monoclinic MnFeAuC [No. 10] by r2SCAN+rVV10 (remark: doubtful: it includes the strain energy of another functional's geometry) -> E_f 0.01 eV per atom
cubic Ba2SrSeO6 [No. 225], on the lattice of Ba2CaSeO6 by DFT-PBEsol -> calculated bandgap energy 3.22 eV
tetragonal NiAgPb4 [No. 123] by EAM (force field) (remark: without LO-TO splitting) -> maximum zone-center phonon frequency (no LO-TO splitting) 129 cm^-1
tetragonal Pd2PtAu [No. 123] by EAM (force field) -> compression modulus 205 GPa
tetragonal BeGaAlSe4 [No. 82], -0.8% biaxial strain in the (001) plane by DFT-HSE06 -> (001) out-of-plane strain 0.718 %
rock-salt BaO [Fm-3m], +2.4% uniaxial strain along [001], other dimensions held by HSE06+BSE -> n_BSE(589 nm) 2.153 [experiment: unstrained BaO (cubic, Fm-3m): refractive index = 1.9841 (single crystal, at 589 nm, 298 K)]
orthorhombic Ba2ZnSi [No. 38] by DFT-r2SCAN -> E_f -0.34 eV per atom
cubic VNi [No. 221] by MS-B86bl -> magnetization M 1.17 μB per atom
CaZnGe2 [R-3m] by PET-OMAD-S (machine-learned potential) -> E_f -0.26 eV per atom
orthorhombic MgRuAl [No. 47] by WC -> density of states within about 0.2 eV of the Fermi energy 0.536 states/eV per atom, average Fermi velocity 4.856 10⁵ m/s, spin polarization near EF -2.30 %, maximum site-projected spin moment 0.193 Bohr magnetons
hexagonal TaZr3C2N2 [No. 187] by DFT-r2SCAN -> D_calc 8.750 g/cm3, mean nearest-neighbor separation 2.274 Å, unit-cell parameter a 3.187 Å, length of lattice vector c 10.93 Å, avg. NN distance at the Zr site (6 neighbors) 2.306 Å
MgZn3Te4 [Pmm2] by mBJ -> calculated minimum vertical band gap 2.558 eV [experiment: MgZn3Te4 (alloy, F-43m): band gap = 2.4 eV (UV-vis-NIR transmittance)]
cubic In4BiSb3 [No. 215], +1.6% uniaxial strain along [001] by MACE-MPA-0 (machine-learned potential) (remark: without LO-TO splitting) -> maximum zone-center phonon frequency (no LO-TO splitting) 168 cm^-1
C16 Zr2Ni [No. 140], +2.25% uniaxial strain along [110], other dimensions held by DFT-r2SCAN -> lowest optical phonon frequency at Γ (imaginary shown as negative) 118.1 cm^-1
monoclinic ordered In2Se2.5S0.5 [No. 8], +2.4% uniaxial strain along [010] by rVV10 (remark: without LO-TO splitting) -> maximum zone-center phonon frequency (no LO-TO splitting) 260 cm^-1
MgZnI2 [P63/mmc] by DFT (LDA) -> hole eff. mass (directional harmonic avg.) 1.194 mₑ